- Sn3CSi12 in Fmm2: r2SCAN meta-GGA mean separation ⟨d⟩ between tin and its 4 closest neighbors 2.568 Å
- Y-Ir-Ni compound Y5Ir4Ni in P4/mmm: HISS average DOS within approximately ±0.2 eV of the Fermi level 0.236 states/eV per atom
- BaPt2GeBi in P2_1/m: DFT (PBEsol) average DOS within approximately ±0.2 eV of the Fermi level 0.399 states/eV per atom
- wurtz-stannite Ag2CdSiS4, cadmium-site cobalt (Co(Cd)), 1 out of 4: HISS calculated maximum bandgap in the neighbourhood of the Fermi energy 2.809 eV, calculated HOMO-LUMO gap 2.809 eV, net μ_spin per cell 3 μB, highest spin moment of any atom 2.654 μB; vs experiment: undoped Ag2CdSiS4 (Pmn21): band gap = 2.56 eV (powder, diffuse reflectance)
- Li2CoSnS4 in Pc, Sb substituting for Co, 1 in 4: DFT (PBEsol) net μ_spin per cell 8 μB, highest spin moment of any atom 2.044 μB
- Ca-Pd-In-Sn compound Ca3PdIn3Sn2 in P-62m, (10-10) facet, d_slab = 6.5 Å: HSE06 hybrid DFT (remark: doubtful: it includes the strain energy of another functional's geometry) surface energy per unit area 0.84 J m⁻²
- SbSeCl in R-3m, atomically thin sheet, thickness 1 layer: HSE06+D3 calculated energy band gap 1.93 eV
- CeRh2Ge2 in I4/mmm: DFT (PBEsol) average DOS within approximately ±0.2 eV of the Fermi level 1.463 states/eV per atom
- In2Al5P3As4 in R3m, Si substituting for P (next to 4 Al), 1 in 9: HSE06 hybrid DFT (remark: doubtful) net μ_spin per cell 1 μB
- NbPdGa in I4mm, (110) surface, 8.2 Å film: r2SCAN meta-GGA surface energy per unit area 1.83 J m⁻²
- hafnium titanium germanide (Hf3Ti2Ge3) in P6_3/mcm, neutral germanium self-interstitial (Ge(i)), 32-atom cell, chemical potentials of the pure elements: HSE06 hybrid DFT (remark: doubtful: it includes the strain energy of another functional's geometry) formation energy E_f 0.65 eV
- Ti-W compound TiW4 in I4/m, (1 0 0) facet, d_slab = 10.6 Å: HSE06 hybrid DFT (remark: doubtful: it includes the strain energy of another functional's geometry) surface energy per unit area 3.71 J m⁻²
- Na3Ba3AsSb2 in P-62m: PET-OMat-S (machine-learned potential) shear modulus (VRH average) 17.24 GPa, polycrystalline Young's modulus (Hill) 42.56 GPa, elastic constant C11 45.59 GPa, elastic constant C12 14.93 GPa, elastic constant C13 17.21 GPa, elastic constant C33 51.36 GPa
- NbSiSb(1 0 0) surface in P4/nmm, d_slab = 7.3 Å: TASK average DOS within approximately ±0.2 eV of the Fermi level 0.568 states/eV per atom
- L12 TiPd3, titanium-site sodium (Na(Ti)), x_Na = 11.1%: HSE06 hybrid DFT (remark: doubtful: the average over energy may be far from the value at the Fermi level itself, and can even change the other way) average DOS within approximately ±0.4 eV of the Fermi level 0.183 states/eV per atom
- Nb-Ni-Cu-Al compound NbNiCuAl in F-43m, (1 1 0) facet, d_slab = 10.6 Å: DFT (PBEsol) surface energy per unit area 2.03 J m⁻²